WO₃ (tungstia) (space group #63), neutral W-site vacancy, 32-atom cell; GGA-PBE (remark: doubtful: the cell isn't fully relaxed); net spin magnetisation per cell 0.193 Bohr magnetons; largest atomic spin magnetic moment 0.017 Bohr magnetons
CdSnI3Br (space group Cm), sheet, 2 layers; rev-vdW-DF2 (remark: doubtful); electron affinity χ 4.4 eV
MgZn2-type Al₂Hf; DFT-LDA; calculated energy band gap 0.0 eV
Bi₂Sb₂TeSe₅, sheet; HSE06@PBE; calculated energy band gap 1.1 eV
Al₃CuNi (space group #164), Cu-site Li, 1 in 6; rev-vdW-DF2; density of states within about 0.4 eV of the Fermi energy 0.204 states/eV per atom
Al₄GaAs₅ (space group #82), (100) slab, 4.5 Å film; MACE-MPA-0+D3(BJ) (machine-learned potential); γ_surf 1.3 J/m2
NiPtCo (space group #10), (001) slab, 12.8 Å film; GGA-PBE; E_vac − E_F 5.0 eV
In4GaAs2Sb3 (space group Cm); GGA-PBEsol; shear modulus (VRH average) 23.82 GPa; VRH-averaged elastic modulus E 61.38 GPa; Hill-averaged Poisson ratio 0.289; Vickers hardness H_V from an empirical formula 3.596 GPa; v_L (polycrystal) 3.765 km s⁻¹; shear sound speed (polycrystalline) 2.052 km s⁻¹
CrMoB₂ (space group #109), (110) slab, 6.4 Å film; GGA-PBE (remark: doubtful); γ_surf 2.7 J/m2
Ti₃SrBa₂O₉ (space group #99), neutral O-site vacancy (site 5 of 6), 30-atom cell; vdW-DF-C09 (remark: doubtful: the moment doesn't fit the electron count, so bands are partly filled on this k-mesh); net spin magnetisation per cell 1.616 Bohr magnetons; largest atomic spin magnetic moment 0.491 Bohr magnetons
InPtLa (space group #189); GGA-PBEsol; density of states within about 0.2 eV of the Fermi energy 0.746 states/eV per atom
AuCa₂N (space group #63); GGA-PBEsol; lattice constant a 3.487 angstrom; b-axis length 17.99 angstrom; c-axis length 4.878 angstrom; volumetric mass density 6.320 g/cm3; ⟨d_NN⟩ 2.492 angstrom; average distance between Au and its 13 nearest neighbours 3.250 angstrom; vs experimental value: a = 3.581, b = 18.064, c = 4.919 Å (diffraction, on the paper's own axes)
Zr₃HfO₈ (space group #38), neutral O-site vacancy (site 1 of 6), 24-atom cell; GGA-PBEsol; calculated largest energy gap near the Fermi level 2.835 eV; calculated HOMO-LUMO gap 0.941 eV
SiSn (space group #166), (10-11) slab, 3.6 Å film, hydrogen-capped; GGA-PBEsol; excess energy per unit surface area vs. the bulk and free H₂ molecules 0.424 J/m2
TaNbAsP (space group Imm2), (100) surface, 5.1 Å film; RPBE; density of states within about 0.2 eV of the Fermi energy 0.806 states/eV per atom
Mo₂SeTe₃ (space group #156); PBE0; calculated largest energy gap near the Fermi level 1.736 eV; calculated HOMO-LUMO gap 1.736 eV